Simulation summary

| Formula | Symmetry | Theory | Remark | Magnetization M [Bohr magnetons per atom] | experimental value |
|---|---|---|---|---|---|
| Zn2Ti3O8 | P63mc | r2SCAN | - | 0.0 | - |
| CaAgO2 | C2/m | r2SCAN | - | 0.0 | - |
| CaMgSb | P4/nmm | PBEsol | - | 0.0 | - |
| W2O4(PO4) | P212121 | r²SCAN+rVV10 | - | 0.0 | - |
| quadruple perovskite TmCu3Mn4O12 | Im-3 | r2SCAN | 4f moments left out | 0.5 | - |
| Ba5Zn2(BO3)4F2 | C2/c | HSE06 | - | 0.0 | - |
| Fe2Co3Al | P-3m1 | r2SCAN | - | 1.7 | - |
| HfNi2 | I4/mmm | r2SCAN | - | 0.0 | - |
| β-Ta2H | C222 | r2SCAN | - | 0.0 | - |
| Y16Mo15SbO48 | P-1 | r²SCAN+U | - | 0.0 | - |
| Sr2CeTi2O7 | I4/mmm | r²SCAN+rVV10 | the magnetic order is undecided | 0.0 | - |
| CaPb3Te4 | Cmmm | r2SCAN | - | 0.0 | - |
| CuPt2Se4 | P2/m | r²SCAN+rVV10 | - | 0.0 | - |
| Bi2Os2O7 | Fd-3m | r2SCAN | - | 0.0 | - |
| chalcopyrite ZnSnAs2 | - | HSE06+D3 | - | 0.0 | - |
| Hf7WO16 | Fm-3m | r²SCAN0 | - | 0.0 | - |
| SrGaGeH | P3m1 | r²SCAN+rVV10 | - | 0.0 | - |
| NaV3O7 | Pnma | r²SCANh | - | 0.0 | - |
| Li2CaGeSe4 | I-42m | r2SCAN | - | 0.0 | - |
| U3Ni4Si4 | Immm | r2SCAN | - | 0.0 | - |
| ZrPtZn | Pnma | r2SCAN | - | 0.0 | - |
| ZrCl | R-3m | r²SCAN+rVV10 | - | 0.0 | - |
| Ag2HgGeSeS3 | Cm | HSEsol | - | 0.0 | - |
| CeNi(BO3)2 | R-3 | r²SCAN+U | - | 0.0 | - |
| Ba8HfZr7O24 | I4/mmm | r2SCAN | - | 0.0 | - |
| Y10RhAl3 | P63/mmc | r2SCAN | - | 0.0 | - |
| CuTi7(CO3)16 | P-1 | r2SCAN | the magnetic order is undecided | 0.0 | - |
| PtSnTe | P213 | r2SCAN | - | 0.0 | - |
| Ba2YNbO6 | Fm-3m | r2SCAN | - | 0.0 | - |
| Ni2Pt5Si | Pbam | r2SCAN | - | 0.0 | - |
| MnFe14Ge | Cmmm | r2SCAN | - | 2.5 | - |
| NaGdGeO4 | Pnma | r2SCAN | the magnetic order is undecided | 0.0 | saturation moment per atom 1.01 μB (polycrystal, in a saturating field, 0.4 K, saturation magnetisation in fields up to 7 T) |